Relaxed structures from a DFT study of Si on O's site in BaTiO3 (R3m)

They can include metastable forms and reference structures, such as a clean host or a free molecule. Learned potentials proposed many of the starting structures, and made any amorphous part.

A periodic cell (Ba26O77SiTi26), relaxed in r2SCAN with forces of up to 0.13 eV/Å left:
130
Lattice="-2.8399 11.4772 -4.6628 -8.5196 -1.6396 -9.3255 -5.6797 6.5584 9.3255" pbc="T T T"
O -9.913 4.129 -11.557
O -10.038 9.174 -11.525
Ti -11.412 9.686 -10.326
O -8.443 3.304 -9.387
Ba -8.514 8.192 -9.28
O -9.971 5.75 -9.185
O -11.363 8.198 -9.224
O -12.782 10.667 -9.193
O -9.95 10.686 -9.193
O -7.138 10.653 -9.191
Ti -8.423 1.649 -8.573
Ti -8.489 11.466 -8.175
Ti -11.352 6.436 -8.129
O -6.956 2.51 -6.971
Ba -8.461 4.944 -6.964
Ba -5.681 9.818 -6.954
O -11.323 4.836 -6.892
O -5.654 4.921 -6.872
O -12.776 7.357 -6.873
O -9.918 7.374 -6.867
O -7.121 7.385 -6.866
Ba -11.358 9.835 -6.905
O -8.522 9.794 -6.867
O -8.893 0.585 -6.839
Si -9.747 2.096 -6.759
O -12.755 12.296 -6.836
O -9.934 12.295 -6.809
Ti -5.701 3.276 -5.894
Ti -8.524 8.184 -5.865
Ti -11.31 13.138 -5.756
Ti -11.454 3.303 -5.694
O -7.128 4.085 -4.561
Ba -5.681 6.532 -4.622
Ba -11.36 6.559 -4.609
O -12.734 9.025 -4.555
Ba -2.85 11.434 -4.61
Ba -14.19 11.482 -4.639
Ba -8.511 11.48 -4.62
O -5.669 1.598 -4.53
O -4.22 4.124 -4.535
O -8.516 6.53 -4.544
O -9.947 9.024 -4.541
O -7.071 9.011 -4.537
O -4.281 9.012 -4.517
O -11.34 11.443 -4.526
O -5.674 11.424 -4.543
O -12.805 13.936 -4.503
O -9.951 13.922 -4.543
O -15.603 13.954 -4.507
O -9.971 4.162 -4.438
Ba -8.407 1.615 -4.32
Ti -2.847 4.921 -3.562
Ti -8.555 4.922 -3.522
Ti -11.343 9.829 -3.537
Ti -5.685 9.798 -3.544
Ti -14.186 14.77 -3.52
Ba -14.195 8.193 -2.434
Ba -5.672 3.285 -2.278
Ba -8.519 8.185 -2.292
Ba -2.839 8.182 -2.291
O -12.79 10.71 -2.264
Ba -5.853 12.944 -2.298
Ba -11.353 13.129 -2.282
O -4.245 0.803 -2.229
O -2.854 3.235 -2.248
Ba -11.361 3.263 -2.232
O -8.504 3.255 -2.158
O -12.756 5.73 -2.23
O -9.921 5.746 -2.2
O -7.059 5.761 -2.206
O -4.278 5.757 -2.205
O -11.357 8.171 -2.227
O -5.666 8.184 -2.196
O -9.931 10.649 -2.203
O -7.156 10.621 -2.196
O -4.244 10.713 -2.181
O -14.226 13.137 -2.193
O -8.556 13.055 -2.201
O -12.796 15.591 -2.194
Ti -14.183 11.477 -1.263
Ti -2.843 1.64 -1.237
Ti -11.36 6.539 -1.231
Ti -5.702 6.553 -1.209
Ti -8.549 11.447 -1.193
O -1.328 2.448 -0.106
Ba -2.866 4.904 -0.016
Ba -11.311 9.85 0.016
O -4.25 2.458 0.102
O -11.331 4.865 0.114
Ba -8.511 4.919 0.052
O -5.684 4.894 0.105
O -12.632 7.259 0.084
O -9.886 7.387 0.116
O -7.104 7.382 0.13
O -8.521 9.812 0.126
Ba -5.716 9.809 0.057
O -12.747 12.317 0.12
O -9.96 12.295 0.128
O -7.07 12.295 0.14
O -11.363 14.724 0.131
Ba -8.553 14.73 0.055
O -4.214 7.388 0.152
O -5.736 14.724 0.196
Ti -8.55 8.185 1.132
Ti -11.363 13.103 1.129
Ti -5.628 3.33 1.181
Ti -5.68 13.125 1.153
O -7.168 4.101 2.441
O -4.396 4.079 2.434
Ba -5.712 6.545 2.377
Ba -11.379 6.565 2.393
Ba -8.516 11.468 2.369
O -8.538 6.528 2.459
O -9.911 9.03 2.452
O -7.053 9.02 2.453
O -5.665 11.427 2.457
O -7.125 13.932 2.478
O -9.911 13.953 2.464
O -8.532 16.366 2.483
Ti -5.675 9.824 3.433
Ti -8.522 4.91 3.467
Ti -8.519 14.739 3.466
Ba -8.53 8.197 4.681
O -7.106 5.727 4.773
O -4.332 5.702 4.825
O -5.679 8.145 4.77
O -7.114 10.668 4.767
O -8.522 13.097 4.786
Ti -5.724 6.552 5.814
O -7.136 7.35 7.07

A periodic cell (Ba26O77SiTi26, charge +2), relaxed in r2SCAN:
130
Lattice="-2.8399 11.4772 -4.6628 -8.5196 -1.6396 -9.3255 -5.6797 6.5584 9.3255" pbc="T T T"
O -9.95 4.122 -11.613
O -9.995 9.135 -11.55
Ti -11.389 9.727 -10.394
O -8.504 3.294 -9.443
O -11.362 8.224 -9.257
Ba -8.514 8.208 -9.309
O -9.978 5.768 -9.221
O -12.781 10.685 -9.209
O -9.938 10.684 -9.206
O -7.115 10.665 -9.224
O -14.187 13.095 -9.168
Ti -8.513 1.559 -8.866
Ti -11.353 6.479 -8.178
Ti -8.487 11.463 -8.206
Ba -8.496 5.048 -6.987
Ba -5.685 9.819 -6.979
O -8.67 0.345 -6.923
O -11.281 4.86 -6.901
O -5.733 4.889 -6.876
O -12.801 7.377 -6.907
O -9.927 7.413 -6.894
O -7.128 7.398 -6.891
Ba -11.361 9.832 -6.929
O -8.515 9.808 -6.889
O -12.759 12.299 -6.788
O -9.939 12.294 -6.758
Si -9.007 2.02 -6.734
O -7.37 2.539 -6.669
Ti -8.526 8.225 -5.889
Ti -5.675 3.359 -5.777
Ti -11.443 3.323 -5.694
Ti -11.376 13.111 -5.733
Ba -11.358 6.571 -4.65
Ba -14.215 11.488 -4.658
O -4.299 4.111 -4.587
O -8.523 6.538 -4.559
Ba -5.695 6.583 -4.635
O -12.745 9.044 -4.588
O -9.951 9.046 -4.565
O -7.074 9.029 -4.554
O -4.277 9.033 -4.551
O -5.682 11.43 -4.574
Ba -2.849 11.415 -4.636
Ba -8.518 11.47 -4.625
O -5.695 1.607 -4.505
O -9.916 4.118 -4.521
O -7.113 4.14 -4.478
O -11.344 11.469 -4.506
O -12.784 13.934 -4.497
O -15.596 13.959 -4.542
O -9.908 13.957 -4.495
Ba -8.435 1.585 -4.154
Ti -2.84 4.956 -3.558
Ti -11.354 9.829 -3.554
Ti -5.688 9.844 -3.575
Ti -8.544 4.95 -3.537
Ti -14.21 14.779 -3.541
Ba -14.209 8.207 -2.54
O -4.258 0.789 -2.255
O -2.889 3.228 -2.293
Ba -11.358 3.279 -2.256
Ba -5.703 3.3 -2.273
O -12.747 5.745 -2.258
O -11.35 8.187 -2.271
Ba -8.515 8.205 -2.318
Ba -2.849 8.204 -2.317
O -12.809 10.706 -2.282
Ba -11.352 13.132 -2.275
Ba -5.739 13.055 -2.318
O -9.921 5.746 -2.245
O -4.278 5.746 -2.222
O -7.066 5.776 -2.195
O -5.663 8.18 -2.211
O -9.92 10.668 -2.205
O -7.123 10.672 -2.217
O -4.224 10.734 -2.217
O -14.229 13.132 -2.218
O -8.509 13.092 -2.206
O -12.754 15.61 -2.214
O -8.517 3.248 -2.119
Ti -2.917 1.652 -1.283
Ti -11.356 6.555 -1.274
Ti -14.188 11.489 -1.291
Ti -5.69 6.574 -1.237
Ti -8.53 11.465 -1.22
O -1.497 2.41 -0.114
Ba -8.523 4.929 0.027
Ba -2.874 4.931 0
O -12.579 7.304 0.035
Ba -5.697 9.829 0.012
Ba -11.324 9.861 0.018
Ba -8.53 14.749 0.028
O -4.276 2.448 0.067
O -11.335 4.867 0.095
O -5.655 4.882 0.138
O -9.866 7.395 0.086
O -7.098 7.398 0.119
O -4.217 7.397 0.128
O -8.52 9.821 0.119
O -12.758 12.317 0.088
O -9.963 12.308 0.122
O -7.065 12.315 0.111
O -11.357 14.73 0.108
Ti -5.682 3.276 1.119
Ti -8.517 8.177 1.078
Ti -11.367 13.128 1.096
Ti -5.701 13.115 1.115
Ba -8.537 11.472 2.346
O -7.086 4.125 2.449
O -4.086 4.082 2.444
O -8.525 6.545 2.437
Ba -11.412 6.591 2.37
Ba -5.685 6.551 2.361
O -10.101 9.031 2.45
O -7.091 9.033 2.435
O -5.683 11.439 2.42
O -7.127 13.937 2.441
O -9.92 13.95 2.44
O -8.516 16.37 2.436
Ti -8.524 4.932 3.424
Ti -5.688 9.835 3.378
Ti -8.531 14.753 3.425
Ba -8.554 8.207 4.639
O -5.673 8.142 4.735
O -7.158 10.674 4.739
O -7.061 5.74 4.76
O -4.233 5.715 4.75
O -8.551 13.088 4.755
Ti -5.771 6.593 5.814
O -7.116 7.358 7.018

A periodic cell (Ba26O77SiTi26, charge -1, atomic moments summing to 0.5 μB), relaxed in r2SCAN:
130
Lattice="-2.8399 11.4772 -4.6628 -8.5196 -1.6396 -9.3255 -5.6797 6.5584 9.3255" pbc="T T T"
O -9.932 4.114 -11.563
O -9.946 8.97 -11.548
Ti -11.379 9.829 -10.551
O -8.432 3.228 -9.371
Ba -8.56 8.18 -9.302
O -9.983 5.715 -9.198
O -11.376 8.176 -9.214
O -12.821 10.709 -9.247
O -9.918 10.664 -9.201
O -7.134 10.663 -9.203
Ti -8.432 1.565 -8.398
Ti -11.409 6.517 -8.185
Ti -8.516 11.458 -8.203
O -8.437 -0.138 -6.955
Ba -8.496 5.041 -6.983
Ba -11.391 9.833 -6.983
Ba -5.709 9.83 -6.959
O -7.016 2.446 -6.941
O -5.701 4.902 -6.887
O -11.514 5.044 -6.866
O -9.926 7.418 -6.874
O -7.131 7.42 -6.878
O -8.53 9.833 -6.878
O -12.77 12.309 -6.866
Si -9.89 2.44 -6.835
O -9.966 12.307 -6.849
Ti -5.735 3.267 -5.904
Ti -8.547 8.222 -5.873
Ti -11.385 13.118 -5.842
Ti -11.637 3.403 -5.747
O -7.161 4.088 -4.577
O -8.535 6.545 -4.559
Ba -5.714 6.543 -4.635
Ba -11.394 6.602 -4.631
O -12.768 9.047 -4.563
O -9.964 9.046 -4.561
O -5.697 11.443 -4.552
Ba -2.845 11.435 -4.637
Ba -14.221 11.484 -4.638
O -11.361 11.46 -4.553
Ba -8.539 11.487 -4.633
Ba -8.456 1.574 -4.48
O -5.688 1.608 -4.542
O -4.252 4.119 -4.546
O -9.989 4.162 -4.501
O -7.098 9.034 -4.549
O -4.307 9.016 -4.543
O -15.616 13.932 -4.546
O -12.801 13.927 -4.537
O -9.929 13.952 -4.538
Ti -8.589 4.921 -3.558
Ti -2.872 4.93 -3.569
Ti -11.38 9.85 -3.554
Ti -5.692 9.818 -3.554
Ti -14.233 14.744 -3.525
Ba -14.214 8.21 -2.37
Ba -11.388 3.281 -2.262
Ba -5.71 3.289 -2.311
O -11.354 8.177 -2.254
Ba -8.539 8.195 -2.312
Ba -2.85 8.195 -2.284
O -12.79 10.682 -2.269
Ba -5.751 13.008 -2.303
Ba -11.382 13.119 -2.302
O -4.253 0.836 -2.212
O -8.532 3.245 -2.209
O -2.864 3.252 -2.225
O -9.944 5.742 -2.226
O -12.78 5.76 -2.221
O -7.091 5.758 -2.217
O -4.315 5.762 -2.229
O -5.71 8.183 -2.23
O -4.26 10.648 -2.227
O -9.937 10.675 -2.221
O -7.155 10.654 -2.212
O -14.203 13.076 -2.217
O -8.537 13.088 -2.213
O -12.776 15.582 -2.206
Ti -2.862 1.655 -1.217
Ti -11.383 6.559 -1.241
Ti -5.72 6.575 -1.229
Ti -14.206 11.437 -1.229
Ti -8.544 11.468 -1.218
O -1.36 2.426 0.013
Ba -8.544 4.918 0.02
Ba -2.898 4.957 -0.044
Ba -11.351 9.843 0.004
Ba -5.688 9.849 0.026
O -4.272 2.487 0.129
O -11.348 4.85 0.106
O -5.705 4.894 0.11
O -12.631 7.301 0.051
O -9.891 7.392 0.098
O -7.129 7.402 0.113
O -4.274 7.4 0.093
O -8.541 9.822 0.106
O -12.765 12.314 0.111
O -9.983 12.313 0.116
O -7.113 12.3 0.112
O -11.381 14.733 0.117
Ba -8.586 14.742 0.052
O -5.826 14.752 0.221
Ti -5.697 3.298 1.119
Ti -8.556 8.214 1.107
Ti -11.38 13.118 1.112
Ti -5.733 13.14 1.117
Ba -5.76 6.601 2.344
O -7.154 4.109 2.446
Ba -11.359 6.536 2.354
O -8.545 6.53 2.449
O -9.954 9.033 2.436
O -7.102 9.045 2.439
O -4.325 9.081 2.43
Ba -8.551 11.472 2.356
O -5.716 11.47 2.446
O -9.948 13.943 2.45
O -4.355 4.153 2.465
O -7.166 13.93 2.473
O -8.568 16.365 2.463
Ti -8.544 4.914 3.441
Ti -5.714 9.855 3.425
Ti -8.551 14.746 3.452
Ba -8.561 8.215 4.674
O -7.122 5.753 4.78
O -5.728 8.191 4.77
O -7.15 10.685 4.77
O -8.557 13.099 4.78
O -4.358 5.801 4.881
Ti -5.781 6.599 5.816
O -7.146 7.382 7.093

A periodic cell (Ba26O77SiTi26, charge +1, atomic moments summing to 0.6 μB), relaxed in r2SCAN with forces of up to 0.11 eV/Å left:
130
Lattice="-2.8399 11.4772 -4.6628 -8.5196 -1.6396 -9.3255 -5.6797 6.5584 9.3255" pbc="T T T"
O -9.925 4.133 -11.563
O -10.04 9.171 -11.525
Ti -11.424 9.686 -10.329
O -8.456 3.304 -9.399
Ba -8.525 8.193 -9.285
O -9.988 5.75 -9.183
O -11.375 8.199 -9.226
O -12.792 10.67 -9.193
O -9.955 10.686 -9.196
O -7.138 10.658 -9.193
Ti -8.431 1.648 -8.599
Ti -8.499 11.463 -8.187
Ti -11.37 6.451 -8.14
O -6.995 2.517 -6.966
Ba -8.479 4.96 -6.975
Ba -5.695 9.815 -6.958
O -11.341 4.841 -6.879
O -5.673 4.921 -6.876
O -12.793 7.365 -6.878
O -9.933 7.38 -6.872
O -7.134 7.385 -6.874
Ba -11.37 9.832 -6.912
O -8.531 9.797 -6.872
O -8.895 0.583 -6.834
Si -9.707 2.097 -6.752
O -12.752 12.307 -6.822
O -9.946 12.304 -6.803
Ti -5.719 3.281 -5.903
Ti -8.54 8.187 -5.875
Ti -11.365 13.119 -5.779
Ti -11.56 3.319 -5.707
O -7.141 4.086 -4.557
O -8.528 6.525 -4.551
Ba -5.695 6.535 -4.632
Ba -11.372 6.569 -4.616
O -12.744 9.035 -4.563
Ba -2.859 11.434 -4.612
Ba -14.209 11.482 -4.637
Ba -8.523 11.472 -4.628
O -5.683 1.597 -4.531
O -9.966 4.133 -4.48
O -4.234 4.125 -4.54
O -9.957 9.03 -4.548
O -7.079 9.014 -4.545
O -4.289 9.016 -4.524
O -5.683 11.43 -4.547
O -11.343 11.456 -4.527
O -12.802 13.938 -4.503
O -9.922 13.95 -4.516
O -15.607 13.957 -4.513
Ba -8.415 1.604 -4.307
Ti -2.861 4.927 -3.57
Ti -5.697 9.803 -3.556
Ti -8.566 4.918 -3.544
Ti -11.357 9.833 -3.546
Ti -14.207 14.771 -3.53
Ba -14.205 8.205 -2.446
Ba -5.685 3.289 -2.294
Ba -8.529 8.187 -2.304
Ba -2.849 8.185 -2.297
O -12.799 10.713 -2.27
Ba -5.856 12.947 -2.298
Ba -11.364 13.13 -2.284
O -4.249 0.809 -2.226
O -2.864 3.23 -2.243
Ba -11.375 3.27 -2.241
O -8.512 3.251 -2.154
O -12.762 5.737 -2.231
O -9.933 5.741 -2.22
O -7.066 5.761 -2.209
O -4.285 5.756 -2.206
O -11.364 8.175 -2.237
O -5.673 8.184 -2.204
O -7.158 10.634 -2.205
O -9.936 10.657 -2.211
O -4.245 10.724 -2.186
O -14.234 13.142 -2.197
O -8.551 13.072 -2.2
O -12.79 15.598 -2.196
Ti -14.192 11.482 -1.273
Ti -2.859 1.641 -1.243
Ti -11.369 6.544 -1.245
Ti -5.71 6.561 -1.221
Ti -8.563 11.45 -1.205
O -1.351 2.456 -0.089
Ba -8.526 4.925 0.038
Ba -2.878 4.917 -0.022
Ba -5.727 9.811 0.047
Ba -11.322 9.853 0.01
O -4.262 2.468 0.117
O -11.339 4.867 0.111
O -5.678 4.891 0.121
O -12.635 7.264 0.075
O -9.892 7.388 0.105
O -7.114 7.387 0.122
O -4.226 7.392 0.148
O -8.531 9.817 0.115
O -12.76 12.319 0.112
O -9.972 12.299 0.122
O -7.082 12.296 0.134
O -11.373 14.728 0.126
Ba -8.576 14.728 0.055
O -5.754 14.725 0.2
Ti -5.677 3.295 1.127
Ti -8.559 8.191 1.119
Ti -11.38 13.106 1.121
Ti -5.718 13.121 1.136
Ba -11.39 6.572 2.384
Ba -5.739 6.559 2.363
O -9.937 9.032 2.441
O -7.068 9.028 2.447
Ba -8.536 11.469 2.363
O -7.147 4.114 2.453
O -4.309 4.103 2.475
O -8.546 6.531 2.456
O -5.68 11.437 2.451
O -7.132 13.931 2.472
O -9.921 13.956 2.458
O -8.539 16.368 2.479
Ti -8.541 4.908 3.449
Ti -5.693 9.837 3.422
Ti -8.536 14.742 3.457
Ba -8.549 8.207 4.667
O -7.096 5.74 4.785
O -4.314 5.712 4.827
O -5.689 8.144 4.771
O -7.128 10.67 4.763
O -8.536 13.098 4.78
Ti -5.766 6.574 5.825
O -7.132 7.355 7.068

A periodic cell (Ba26O77SiTi26, charge +3, atomic moments summing to 0.8 μB), relaxed in r2SCAN:
130
Lattice="-2.8399 11.4772 -4.6628 -8.5196 -1.6396 -9.3255 -5.6797 6.5584 9.3255" pbc="T T T"
O -9.964 4.13 -11.612
O -10.009 9.146 -11.532
Ti -11.394 9.742 -10.403
O -8.557 3.352 -9.399
Ba -8.523 8.225 -9.292
O -9.983 5.785 -9.219
O -11.371 8.231 -9.235
O -9.926 10.693 -9.166
O -7.115 10.682 -9.208
O -14.168 13.11 -9.194
O -12.805 10.684 -9.147
Ti -8.454 1.654 -8.851
Ti -11.355 6.499 -8.179
Ti -8.487 11.466 -8.198
Ba -8.509 5.023 -6.963
Ba -5.685 9.83 -6.963
O -7.47 2.446 -6.869
O -11.29 4.857 -6.896
O -5.748 4.872 -6.874
O -12.806 7.391 -6.894
O -9.925 7.417 -6.878
O -7.131 7.395 -6.882
Ba -11.36 9.833 -6.914
O -8.507 9.819 -6.875
O -12.75 12.319 -6.768
O -8.705 0.215 -6.734
Si -9.018 1.85 -6.664
O -9.94 12.312 -6.748
Ti -8.524 8.225 -5.887
Ti -11.489 3.337 -5.67
Ti -5.595 3.382 -5.727
Ti -11.367 13.122 -5.701
O -4.306 4.108 -4.594
O -8.521 6.525 -4.553
Ba -11.363 6.58 -4.65
Ba -5.686 6.587 -4.628
O -12.744 9.058 -4.571
O -5.677 11.445 -4.557
Ba -2.85 11.431 -4.626
Ba -14.201 11.499 -4.647
Ba -8.518 11.476 -4.615
O -5.71 1.617 -4.523
O -9.904 4.081 -4.548
O -7.131 4.09 -4.521
O -7.077 9.03 -4.546
O -4.281 9.04 -4.536
O -9.952 9.051 -4.547
O -11.344 11.482 -4.487
O -15.597 13.968 -4.532
O -12.788 13.955 -4.479
O -9.904 13.964 -4.479
Ba -8.423 1.605 -4.1
Ti -5.689 9.841 -3.569
Ti -8.53 4.944 -3.544
Ti -2.773 5.01 -3.499
Ti -11.342 9.834 -3.543
Ti -14.205 14.794 -3.546
Ba -14.199 8.219 -2.529
O -2.87 3.241 -2.26
Ba -11.358 3.278 -2.254
Ba -5.688 3.309 -2.256
O -12.74 5.745 -2.26
O -9.927 5.741 -2.255
O -11.355 8.187 -2.252
Ba -8.514 8.21 -2.31
Ba -2.852 8.221 -2.303
Ba -5.781 13.038 -2.306
Ba -11.339 13.142 -2.259
O -4.241 0.819 -2.236
O -7.067 5.769 -2.211
O -4.279 5.753 -2.211
O -5.67 8.181 -2.205
O -12.821 10.712 -2.245
O -9.928 10.671 -2.19
O -7.135 10.671 -2.206
O -4.236 10.727 -2.192
O -14.232 13.149 -2.215
O -8.52 13.094 -2.192
O -12.76 15.618 -2.203
O -8.512 3.262 -2.106
Ti -11.342 6.546 -1.288
Ti -14.149 11.558 -1.26
Ti -2.921 1.677 -1.242
Ti -5.691 6.58 -1.231
Ti -8.534 11.465 -1.208
O -1.419 2.438 -0.08
Ba -8.515 4.943 0.037
Ba -2.887 4.949 0.019
O -12.636 7.301 0.021
Ba -5.707 9.831 0.027
Ba -11.306 9.877 0.04
Ba -8.541 14.751 0.041
O -4.259 2.463 0.089
O -11.338 4.885 0.097
O -5.659 4.886 0.147
O -9.888 7.401 0.092
O -7.114 7.4 0.119
O -4.222 7.405 0.132
O -8.532 9.829 0.129
O -12.784 12.318 0.085
O -9.979 12.312 0.136
O -7.074 12.327 0.125
O -11.367 14.731 0.123
Ti -5.684 3.295 1.143
Ti -8.529 8.188 1.089
Ti -11.369 13.14 1.116
Ti -5.696 13.108 1.121
O -4.117 4.085 2.45
Ba -11.396 6.593 2.379
Ba -5.696 6.572 2.367
O -10.083 9.028 2.446
O -7.095 9.047 2.443
Ba -8.528 11.489 2.36
O -5.696 11.463 2.438
O -9.932 13.952 2.445
O -8.519 16.379 2.443
O -7.095 4.134 2.462
O -8.531 6.552 2.451
O -7.138 13.962 2.454
Ti -8.528 4.943 3.432
Ti -5.692 9.847 3.391
Ti -8.531 14.763 3.43
O -4.237 5.719 4.741
Ba -8.544 8.224 4.659
O -7.068 5.751 4.773
O -5.677 8.155 4.751
O -7.157 10.686 4.757
O -8.548 13.096 4.769
Ti -5.799 6.612 5.844
O -7.103 7.374 7.042

A periodic cell (Ba26O77SiTi26, charge +6), relaxed in r2SCAN with forces of up to 0.13 eV/Å left:
130
Lattice="-2.8399 11.4772 -4.6628 -8.5196 -1.6396 -9.3255 -5.6797 6.5584 9.3255" pbc="T T T"
O -9.969 9.123 -11.559
O -9.919 4.111 -11.535
Ti -11.318 9.701 -10.481
O -12.796 10.997 -9.409
Ba -8.473 8.195 -9.312
O -8.56 3.251 -9.162
O -9.98 5.793 -9.203
O -11.374 8.257 -9.228
O -7.063 10.645 -9.23
O -9.884 10.712 -9.211
Ti -8.502 1.636 -8.279
Ti -11.317 6.546 -8.191
Ti -8.424 11.432 -8.216
Ba -8.437 4.931 -6.958
Ba -5.672 9.811 -6.983
Ba -11.322 9.859 -6.959
O -11.342 4.79 -6.939
O -5.637 4.905 -6.905
O -12.772 7.392 -6.883
O -9.927 7.36 -6.903
O -7.112 7.365 -6.899
O -8.495 9.785 -6.898
O -12.743 12.338 -6.933
O -10.068 2.218 -6.759
O -7.06 2.491 -6.835
O -9.934 12.325 -6.831
O -8.773 0.201 -6.685
Ti -5.599 3.311 -5.928
Ti -8.492 8.162 -5.91
Ti -11.395 13.096 -5.875
Si -9.999 0.865 -5.741
Ti -11.194 3.536 -5.588
O -11.219 1.568 -4.815
Ba -5.622 6.536 -4.655
Ba -8.558 11.409 -4.688
O -9.878 4.134 -4.56
O -4.192 4.126 -4.567
Ba -11.331 6.646 -4.595
O -12.75 9.048 -4.566
O -9.97 9.044 -4.558
O -7.064 8.961 -4.577
O -4.234 8.98 -4.585
O -5.676 11.335 -4.622
Ba -14.186 11.476 -4.617
O -11.375 11.465 -4.558
Ba -2.841 11.459 -4.636
O -12.799 13.947 -4.557
O -9.992 13.939 -4.586
O -15.575 13.959 -4.56
O -5.562 1.611 -4.514
O -7.059 4.199 -4.504
O -8.506 6.553 -4.539
Ba -8.057 1.869 -4.33
Ti -2.781 4.93 -3.601
Ti -5.706 9.724 -3.59
Ti -11.364 9.843 -3.573
Ti -14.174 14.753 -3.59
Ti -8.352 5.06 -3.413
Ba -6.009 12.779 -2.634
Ba -11.332 3.294 -2.252
Ba -5.584 3.315 -2.278
Ba -14.174 8.209 -2.324
Ba -8.524 8.215 -2.297
Ba -2.807 8.181 -2.327
O -7.174 10.602 -2.256
Ba -11.38 13.098 -2.292
O -8.516 13.183 -2.259
O -4.191 0.81 -2.222
O -2.801 3.222 -2.24
O -8.5 3.288 -2.192
O -12.726 5.733 -2.249
O -9.941 5.764 -2.225
O -7.079 5.768 -2.208
O -4.274 5.761 -2.199
O -11.365 8.17 -2.207
O -5.645 8.169 -2.235
O -12.818 10.677 -2.209
O -9.935 10.697 -2.22
O -4.215 10.706 -2.213
O -14.206 13.107 -2.212
O -12.702 15.595 -2.229
Ti -2.828 1.656 -1.267
Ti -14.19 11.495 -1.25
Ti -11.341 6.54 -1.247
Ti -5.579 6.598 -1.172
Ti -8.591 11.394 -1.166
Ba -2.817 4.907 -0.015
Ba -8.522 4.951 0.025
Ba -11.374 9.819 0.017
Ba -5.697 9.826 0.012
O -1.409 2.43 0.108
O -4.302 2.489 0.093
O -11.34 4.894 0.105
O -9.904 7.403 0.113
O -7.112 7.42 0.111
O -4.237 7.408 0.102
O -8.526 9.853 0.08
O -12.748 12.306 0.108
O -9.943 12.296 0.087
O -7.048 12.323 0.093
O -11.326 14.72 0.096
Ba -8.555 14.717 0.058
O -5.623 4.886 0.189
O -12.826 7.354 0.158
Ti -5.865 3.184 1.046
Ti -8.521 8.167 1.095
Ti -11.359 13.103 1.077
Ti -5.818 13.024 1.314
O -5.616 11.504 2.346
O -7.024 4.116 2.438
O -8.496 6.541 2.431
Ba -11.331 6.577 2.368
Ba -5.697 6.592 2.357
O -9.928 9.044 2.42
O -7.027 9.058 2.44
Ba -8.523 11.455 2.362
O -9.855 13.96 2.428
O -7.049 13.969 2.366
O -8.484 16.382 2.431
Ti -8.507 4.91 3.419
Ti -5.643 9.736 3.49
Ti -8.565 14.792 3.476
O -4.202 5.614 4.671
Ba -8.501 8.206 4.658
O -5.625 8.174 4.739
O -8.466 13.095 4.747
O -7.01 5.758 4.772
O -7.078 10.682 4.754
Ti -5.753 6.571 5.857
O -7.056 7.368 7.047
